Within r²SCAN, ScMgSn3 in Pbcm, no. 57 is found to have a mean atomic volume of 24 Å³/atom.

Mg4SnS6 in Cc, no. 9 was studied in r²SCAN, where its tin electric field gradient (V_zz) equals -8.29 ×10²¹ V/m² and its asymmetry parameter of the electric field gradient at Sn equals 0.72.

Within r2SCAN+U, Ba5Mn3O12Cl in P63/m, no. 176 is found to have a magnetic moment of 0.1 μB per atom.

Within r2SCAN+U, RbNa2CeCl6 in R3, no. 146 is found to have a Rb 4p electron count per atom (filled states) of 6.0, a centroid of the occupied Rb 4p PDOS (E_VBM = 0) of -10.18 eV, a Ce 5d electron count per atom (filled states) of 1.5, a Ce 4f electron count per atom (filled states) of 1.2, a centroid of the occupied Ce 4f PDOS (E_VBM = 0) of -0.22 eV and a Cl 3p electron count per atom (filled states) of 5.6.

Within r²SCAN, Hf2Co3Ru in R-3m, no. 166 is found to have a hafnium electric field gradient (V_zz) of 2.06 ×10²¹ V/m², an asymmetry parameter of the electric field gradient at Hf of 0.00, an abs(C_Q) for Hf of 168 MHz, a highest Hf NQR frequency of 36.0 MHz, a ruthenium electric field gradient (V_zz) of -7.74 ×10²¹ V/m² and an asymmetry parameter of the electric field gradient at Ru of 0.00.

Within r²SCAN, YPdIn6 in P4/mmm, no. 123 is found to have a ρλ along the worst axis of 22.9 ×10⁻¹⁶ Ω m².

Within r²SCAN, the 193Ir nuclear gamma resonance (NGR) spectrum of NpRhIr2B2 in Cmmm, no. 65 is found to have a δ(Ir) relative to metallic Ir of 0.15 mm/s.

SrZnOSe in P212121, no. 19 was studied in r²SCAN, where its hole effective mass along a equals 1.2 m₀, its hole effective mass along the c axis equals 1.6 m₀ and its b-axis hole effective mass equals 2.1 m₀.

C17H12N2O in P-1, no. 2 was studied in r2SCAN+rVV10 shifted to the HSE06 gap, where its RI (long-wavelength limit) equals 1.89, its ε_inf equals 3.57, its real part of the complex refractive index at 589 nm equals 2.05, its Δn(λ → ∞) equals 0.564, its birefringence (λ = 589 nm) equals 0.865 and its energy at which direct absorption first reaches 1 per micrometre equals 2.65 eV.

Within r²SCAN, Ti5Ta2Nb5 in C2/m, no. 12 is found to have a ρλ along the worst axis of 14.0 ×10⁻¹⁶ Ω m².

Within r2SCAN shifted to the HSE06 gap, LaBi3Ti3O12 in Pc, no. 7 is found to have a RI (long-wavelength limit) of 2.33, an ε_inf of 5.42, a real part of the complex refractive index at 589 nm of 2.40, a Δn(λ → ∞) of 0.035, a birefringence (λ = 589 nm) of 0.044 and a V-number of 24.

Within r2SCAN+rVV10, C7H3OClF2 in P-1, no. 2 is found to have an elastic modulus c11 of 32.2 GPa, an elastic modulus c12 of 4.5 GPa, an elastic modulus c13 of 8.8 GPa, an elastic modulus c22 of 19.0 GPa, an elastic modulus c23 of 4.1 GPa and an elastic modulus c33 of 38.6 GPa.

Within r²SCAN, TaPdPtCu in I-4m2, no. 119 (remark: metallic, and in good metals electrons carry most of the heat) is found to have an electronic thermal conductivity κ_e at 300 K estimated using the Wiedemann-Franz law of 11 W/m·K, a bulk-to-shear modulus ratio of 2.89, a longitudinal elastic wave velocity (v_l) of 4.75 km s⁻¹, a transverse sound velocity of 2.31 km s⁻¹, an average sound speed v_avg of 2.60 km s⁻¹, a T_D of 316 K and a minimum lattice contribution to the thermal conductivity of 0.87 W/m·K.

NdSb5O12 in R-3m, no. 166 was studied in r2SCAN shifted to the HSE06 gap, where its RI (long-wavelength limit) equals 1.99, its ε_inf equals 3.97, its real part of the complex refractive index at 589 nm equals 2.04, its Δn(λ → ∞) equals 0.003, its birefringence (λ = 589 nm) equals 0.001 and its V-number equals 30.

Within r²SCAN, Ti3AuCN in P-3m1, no. 164 is found to have an enthalpy of formation of -1.2 eV atom⁻¹.

Within r²SCAN, TaVPt6 in P4/mmm is found to have a real part of the relative permittivity at 633 nm of 17 and an imaginary permittivity ε″ at 633 nm of 34.

Rb6Br2Cl3F in C2/m, no. 12 was studied in HSE, where its calculated E_g (direct) equals 5.76 eV, its calculated SOC-corrected band gap equals 5.64 eV and its calculated lowest direct bandgap including spin-orbit interaction equals 5.64 eV.

Sr4Ca4Mn7FeO24 in Cm, no. 8 was studied in r2SCAN+U, where its mean atomic volume equals 11 Å³/atom.

Within r²SCAN, MgHf3Ni8 in R3m, no. 160 is found to have a Hf 5d projected DOS at the Fermi level (states/eV per Hf atom) of 0.42 and a Ni 3d projected DOS at the Fermi level (states/eV per Ni atom) of 0.47.

TaNb5Mo6 in Immm, no. 71 was studied in r²SCAN (remark: metallic, and in good metals electrons carry most of the heat), where its bulk-to-shear modulus ratio equals 2.93, its longitudinal elastic wave velocity (v_l) equals 5.73 km s⁻¹, its transverse sound velocity equals 2.78 km s⁻¹, its average sound speed v_avg equals 3.12 km s⁻¹, its T_D equals 364 K and its minimum lattice contribution to the thermal conductivity equals 0.96 W/m·K.

SrIn(BO3)2 in R-3 was studied in r²SCAN (remark: metallic, and in good metals electrons carry most of the heat), where its bulk-to-shear modulus ratio equals 2.63, its longitudinal elastic wave velocity (v_l) equals 5.98 km s⁻¹, its transverse sound velocity equals 3.00 km s⁻¹, its average sound speed v_avg equals 3.37 km s⁻¹, its T_D equals 432 K and its minimum lattice contribution to the thermal conductivity equals 1.2 W/m·K.

C8H9BrN2O in P21, no. 4 was studied in r2SCAN+rVV10, where its shortest H–N bond length equals 1.02 angstrom, its shortest C–H bond length equals 1.08 angstrom, its shortest C–O bond length equals 1.24 angstrom, its C–C nearest-neighbor distance equals 1.38 angstrom and its shortest C–Br bond length equals 1.90 angstrom.

Within r²SCAN, Ba2Pt4Ga3Sb in P-4m2, no. 115 is found to have a Ga 4p electron count per atom (filled states) of 2.2, a centroid of the occupied Ga 4p PDOS (E_F = 0) of -3.20 eV, a Sb 5s electron count per atom (filled states) of 1.6, a centroid of the occupied Sb 5s PDOS (E_F = 0) of -9.76 eV, a Sb 5p electron count per atom (filled states) of 3.5 and a centroid of the occupied Sb 5p PDOS (E_F = 0) of -3.66 eV.

Within r2SCAN+rVV10, C14H12N2O8 in P-1, no. 2 is found to have a mean atomic volume of 9 Å³/atom. Experimentally, it has a volume of 9.19 Å³/atom (150 K, diffraction).